formula & space group & functional & average volume per atom [Å^3/atom] & measured \\
\hline
BaCoO2 & P3121 & r²SCAN+U & 16.8 & volume = 16.62 Å³/atom (diffraction) \\
TiO2(B) & C2/m & r²SCAN & 11.9 & TiO2 (P42/mnm): volume = 10.39 Å³/atom (diffraction) \\